Calculated properties

* TiSnS$_{2}$Se$_{2}$ (space group Cm): r2SCAN+D3(BJ) volume 23.0 Å³/atom
* WC-type molybdenum mononitride: rev-vdW-DF2 volume 10.2 Å³/atom [observed: MoN (P63mc): volume 10.01 Å³/atom (diffraction)]
* LaB$_{2}$O$_{4}$Br (space group P$\bar{1}$): r²SCAN volume 14.1 Å³/atom
* MgCd$_{2}$ZnCo$_{2}$O$_{6}$ (space group Cm): GGA-PBE volume 13.6 Å³/atom
* NbP (niobium phosphide) (space group I4$_{1}$md): GGA-PBE volume 16.0 Å³/atom
* half-Heusler LiCdAs (space group F$\bar{4}$3m): PET-OMAD-S (machine-learned potential) volume 20.2 Å³/atom
* TaVN$_{2}$ (space group Imm2): GGA-PBEsol volume 9.6 Å³/atom
* Pt2Li3AgH4 (space group C2): DFT-LDA (remark: doubtful) volume 9.6 Å³/atom
* Li$_{2}$O (lithia) (space group Fm$\bar{3}$m): r²SCAN volume 8.0 Å³/atom [observed: volume 8.18 Å³/atom (diffraction)]
* Bi$_{2}$O$_{2}$S (bismuth oxysulfide) (space group I4/mmm): GGA-PBE volume 18.2 Å³/atom
* Al$_{4}$Sb$_{3}$Bi (space group Pmm2): PET-MAD-S 1.6 (machine-learned potential) volume 30.2 Å³/atom
* WMoNb2Ta2P6 (space group No. 38): GGA-PBE volume 15.6 Å³/atom
* Al2B4N3P3 (space group Cm): GGA-PBEsol volume 12.9 Å³/atom
* 9R-ZnS (space group R3m): DFT-LDA volume 18.6 Å³/atom [observed: ZnS (P63mc): volume 19.81 Å³/atom (diffraction)]
* Rb2SnF6 (space group P-3m1): GGA-PBE volume 18.2 Å³/atom
* magnesium aluminum oxide spinel (space group Fd$\bar{3}$m): LDA+U volume 9.3 Å³/atom [observed: volume 9.87 Å³/atom (diffraction)]
* Sn$_{3}$SeTe$_{2}$ (space group P$\bar{3}$m1): PET-OMAD-S (machine-learned potential) volume 29.3 Å³/atom
* diamond cubic Si (space group Fd-3m): GGA-PBE volume 20.4 Å³/atom [observed: volume 20.02 Å³/atom (298 K, diffraction)]
* WSO2 (space group P4/mmm): GGA-PBEsol volume 17.0 Å³/atom
* BiSbO$_{4}$ (bismuth antimonate) (space group Cmmm): MACE-MPA-0 (machine-learned potential) volume 14.7 Å³/atom [observed: BiSbO4 (C2/c): volume 12.86 Å³/atom (293 K, diffraction)]
* TiS$_{2}$ (titanium(IV) sulfide) (space group P$\bar{3}$m1): PBE+D3(BJ) volume 17.9 Å³/atom [observed: volume 19.14 Å³/atom (diffraction)]
* zinc-blende gallium(III) nitride (space group F$\bar{4}$3m): GGA-PBE volume 11.8 Å³/atom [observed: GaN (P63mc): volume 11.52 Å³/atom (diffraction)]
* TiTaSi4 (space group Amm2): GGA-PBEsol volume 14.2 Å³/atom
* K$_{4}$Na$_{2}$MnCl$_{8}$ (space group I4/mmm): GGA-PBEsol volume 28.8 Å³/atom
* Hg$_{2}$AsI (space group R3m): DFT-LDA volume 32.0 Å³/atom
* rhombohedral K$_{2}$Sn$_{2}$O$_{3}$: DFT-LDA volume 19.7 Å³/atom [observed: volume 21.28 Å³/atom (diffraction)]
* Na$_{2}$Li$_{2}$InVO$_{6}$ (space group Cm): PBE+U volume 15.1 Å³/atom
* half-Heusler YAuPb: GGA-PBEsol volume 25.4 Å³/atom [observed: volume 25.39 Å³/atom (diffraction)]
* HfPtS$_{4}$ (space group P2/m): PBE+D3(BJ) volume 19.7 Å³/atom
* Ba$_{2}$ZrPbO$_{6}$ (space group P4/mmm): SevenNet-0 (machine-learned potential) volume 15.9 Å³/atom
* ordered Ga$_{0.8}$Al$_{0.2}$Sb (space group Imm2): MACE-MPA-0 (machine-learned potential) volume 29.8 Å³/atom
* MgCd (space group Amm2): r²SCAN volume 20.9 Å³/atom [observed: MgCd (Pmma): volume 21.31 Å³/atom (diffraction)]